Benchmark for KPrPdO3 (C2/m)

Volume. Calculations give 16.38 Å³/atom with PBE and 15.79 Å³/atom with r²SCAN. Measurements give 15.59 Å³/atom (294 K, diffraction).